Calculated properties

OFR2 predicts that Ti4CN in I-4m2 has a theoretical VBM–CBM gap of 0.00 eV.
vdW-DF3-opt2 predicts that cubic GaSb (at 3 GPa) (remark: without LO-TO splitting) has a highest phonon wavenumber at q = 0 (without LO–TO splitting) of 231 cm^-1. In experiments on GaSb (F-43m), the highest zone-centre phonon is 226 cm⁻¹ (by Raman scattering, on a bulk sample).
DFT-PBEsol predicts that MgS in P4_2/mnm has a wavenumber of the lowest-lying optical phonon at the Brillouin zone centre (negative if imaginary) of 40.23 cm^-1, an average lattice thermal conductivity at 300 K of 14.89 W/m-K, a lattice thermal conductivity κ_⊥ (normal to c) at 300 K of 13.39 W/m-K, a c-axis lattice thermal conductivity at 300 K of 17.88 W/m-K and a directionally averaged lattice thermal conductivity at 300 K without isotope scattering of 15.29 W/m-K.
DFT-r2SCAN predicts that HfMgAl2 in P4/mmm (using the HfZnAl2 cell parameters) has an electrical resistivity at 300 K of 5.5 micro-ohm cm.
DFT-PBEsol gives SrScPd2Al in I-4m2 a ρλ figure of merit for basal-plane transport of 14.87 10⁻¹⁶ Ω m², a ρ_0 × λ (∥ c) of 18.15 10⁻¹⁶ Ω m², a Poisson's ratio from the Hill-averaged bulk and shear moduli of 0.361, a v_L (polycrystal) of 4.326 km/s, an isotropic aggregate V_S of 2.018 km/s and a Debye temperature (elastic) of 244.6 K.
DFT-PBEsol predicts that Ga3Al2AsP4 in Imm2 has a Voigt–Reuss–Hill shear modulus of 47.99 GPa, a VRH Young's modulus of 120.6 GPa, a Poisson's ratio from the Hill-averaged bulk and shear moduli of 0.256, an empirical Vickers hardness estimate of 7.247 GPa and a v_L (polycrystal) of 6.292 km/s.
rVV10 gives 1T-PtS2 (+3% biaxial strain parallel to (10-10)) a theoretical minimum direct energy gap of 0.612 eV.
PET-OMat-S (machine-learned potential) gives La2AsTe in R-3m a Voigt–Reuss–Hill shear modulus of 30.60 GPa, a VRH Young's modulus of 78.21 GPa, a C11 of 98.56 GPa, a C12 of 31.64 GPa, a C13 of 46.15 GPa and a C33 of 83.09 GPa.
DFT-r2SCAN gives SrBi2O6 in P-31m (+3% biaxial strain parallel to (10-10)) a theoretical minimum direct energy gap of 1.914 eV.
DFT-r2SCAN predicts that β-PbO2 in P4_2/mnm (-1.2% biaxial strain parallel to (100)) has a wavenumber of the lowest-lying optical phonon at the Brillouin zone centre (negative if imaginary) of 63.84 cm^-1.
optB88-vdW gives SnSeS4 in P2/m (at 8 GPa) a wavenumber of the lowest-lying optical phonon at the Brillouin zone centre (negative if imaginary) of 85.59 cm^-1.
rVV10 gives Pt2Te2Cl3F in P1 a Voigt–Reuss–Hill shear modulus of 13.98 GPa, a VRH Young's modulus of 35.62 GPa, a highest zone-center phonon frequency of the computed cell of 318.2 cm^-1 and a Poisson's ratio from the Hill-averaged bulk and shear moduli of 0.274.
r²SCAN+D3(BJ) gives SNF in P-42_1c (at 2 GPa) (remark: without LO-TO splitting) a highest phonon wavenumber at q = 0 (without LO–TO splitting) of 1168 cm^-1.
DFT (LDA) gives Ca2OPo in P4/nmm an electron effective mass m* of 0.29 m0.
DFT-HSE06 gives RbGeP in R3m a theoretical minimum direct energy gap of 1.377 eV.
DFT-HSE06 gives BeCd3S4 in P-43m (+0.5% biaxial strain parallel to (001)) a theoretical minimum direct energy gap of 2.758 eV.
WC predicts that AlCd in P-6m2 (superlattice period 1 + 1) has an electronic density of states near the Fermi level (within about 0.4 eV) of 0.405 states/eV per atom.
HSEsol gives LuCuSnS3 in P2_1/m a theoretical VBM–CBM gap of 1.73 eV.
DFT-HSE06 gives AlSb in F-43m (-1% biaxial strain in the (111) plane) a theoretical VBM–CBM gap of 1.70 eV. As measured, unstrained AlSb (F-43m) has a band gap of 1.6 eV (300 K).
DFT-PBEsol gives Au3NbS3Te in R3m a hole effective mass m_h* harmonically averaged over directions of 0.435 m0, a Voigt–Reuss–Hill shear modulus of 21.09 GPa, a VRH Young's modulus of 53.71 GPa, a C11 of 71.33 GPa, a C12 of 25.55 GPa and a C13 of 28.48 GPa.
optB88-vdW gives L10 VIr in P4/mmm an electronic density of states near the Fermi level (within about 0.2 eV) of 1.141 states/eV per atom and an avg. Fermi velocity v_F of 4.371 10⁵ m/s.
SG4 gives AcLaTl2SeS3 in Pm a formation energy from the elements of -1.41 eV/atom.
DFT-HSE06 predicts that LaScSb in P4/nmm has a mean atomic volume of 28.5 Å³ per atom.
PBEsol on HSE06 bands+SOC predicts that GeSi7 in I-42m (+2% biaxial strain parallel to (001)) (remark: doubtful) has a μ_n (directional avg., T = 300 K) of 2078 cm2/V·s, a directionally averaged electron mobility in the plane of the applied strain at T = 300 K of 2887 cm2/V·s, an out-of-plane electron mobility at 300 K under in-plane strain of 461.0 cm2/V·s, a μ_p at 300 K (isotropic average) of 6032 cm2/V·s, a ⟨μ_h⟩ in the strained plane (300 K) of 5528 cm2/V·s and a p-type carrier mobility at 300 K, perpendicular to the plane of applied strain of 7038 cm2/V·s.